First-principles data

1. ordered Sn0.5Si0.5O2(100) surface (P-421m), 9.1 Å film: RPBE (remark: doubtful: it includes the strain energy of another functional's geometry) E_surf 0.60 J m⁻²
2. PtNi2Cu2Al5(11-20) surface (P3m1), 6.0 Å film: DFT-PBE vacuum work function 4.42 eV
3. MnP-type chromium arsenide(100) surface, 11.2 Å film: CHGNet 0.3.0 (machine-learned potential) (remark: doubtful: the cells may differ in a second way, such as a distortion that only some of them made, so their differences needn't come from the stated change) E_surf 1.13 J m⁻²
4. wurtzite zinc telluride(10-10) surface, 14.8 Å film: DFT-PBEsol valence band maximum below the vacuum level 5.14 eV [experiment: ZnTe (F-43m): ionisation energy 5.79 eV]
5. Ti2CTe2 (I4/mmm), sheet, 2 layers: r²SCAN+rVV10 cleavage energy 0.37 J m⁻²
6. delta′-niobium nitride(10-10) surface, 5.1 Å film: rVV10 density of states within about 0.2 eV of the Fermi energy 0.834 states/eV per atom
7. NaAlGe(100) surface (P4/nmm), 6.3 Å film: DFT-PBE vacuum work function 3.67 eV
8. SnIn(010) surface (C2/m), 10.1 Å film: DFT-PBEsol density of states within about 0.2 eV of the Fermi energy 0.537 states/eV per atom
9. Sc2GaN3 (P-3m1), (10-10) surface, 10.9 Å film: PET-OMat-S (machine-learned potential) E_surf 2.49 J m⁻²
10. ordered Sn0.125Si0.375Ge0.5 (P-43m): DFT-PBEsol B_0 72 GPa
11. Bi3SbTe6, V_Bi× center (site 1 of 3) in a sheet, 20-atom cell: DFT-HSE06 (remark: doubtful: the run may have ended in a false, metastable or unconverged electronic or spin state) vacuum work function 5.38 eV
12. monoclinic gallium(III) selenide, V_Ga× center (site 1 of 2), 30-atom cell: AM05 (remark: doubtful: the moment doesn't fit the electron count, so bands are partly filled on this k-mesh) total spin magnetic moment of the cell 0.794 μ_B, maximum local spin moment 0.191 μ_B
13. Hg2P3Cl(001) surface (C2/c), 11.2 Å film: DFT-PBE (remark: doubtful: it includes the strain energy of another functional's geometry) E_surf 0.55 J m⁻²
14. BiSbS3 (R3m), isolated sheet, 2 layers: PBE+D3(BJ) (remark: doubtful) E_vac − E_CBM 5.18 eV
15. ordered Ga0.5Al0.5Sb(11-20) surface (P3m1), 8.8 Å film: DFT-PBE E_vac − E_CBM 3.94 eV
16. ordered Ga0.5Al0.5P0.75As0.25(010) surface (Cm), 7.8 Å film: DFT-PBE average nearest-neighbor distance ⟨d_NN⟩ 2.357 Å, film thickness (nucleus to nucleus) 6.591 Å, shortest interatomic distance 2.313 Å
17. ordered Hf0.25Zr0.25Ti0.5S2 (P2): SevenNet-l3i5 (machine-learned potential) cell volume per atom 20.8 Å³/atom
18. In2SbBi (P21/m), (010) surface, 7.2 Å film: DFT (LDA) (remark: doubtful: the cells may differ in a second way, such as a distortion that only some of them made, so their differences needn't come from the stated change) vacuum work function 4.29 eV
19. TiCo6Ge6(10-11) surface (P6/mmm), 3.8 Å film: DFT (LDA) (remark: doubtful: it includes the strain energy of another functional's geometry) E_surf 1.83 J m⁻²
20. ordered Zn0.5Cd0.5Al2O4 (F-43m): DFT-HSE06 calculated electronic band gap 5.01 eV
21. ordered ZrS0.5Se1.5 (Cm), isolated sheet, 1 layer: revTPSS valence band maximum below the vacuum level 5.84 eV
22. aluminum nitride(10-10) surface, 10.8 Å film: DFT-PBEsol valence band maximum below the vacuum level 5.71 eV [experiment: AlN (P63mc): ionisation energy 9.5 eV (air-exposed epitaxial film, unchanged after sputter and anneal, synchrotron ARUPS)]
23. ferroelectric lithium niobate (R3c): DFT-PBE calculated electronic band gap 3.54 eV [experiment: optical gap 3.91 eV (UV absorption edge at an absorption coefficient of 20 cm-1)]
24. ordered AlAs0.75P0.25 (P-43m), Al_P× center, 64-atom cell: DFT-PBEsol total spin magnetic moment of the cell 2 μ_B, maximum local spin moment 0.152 μ_B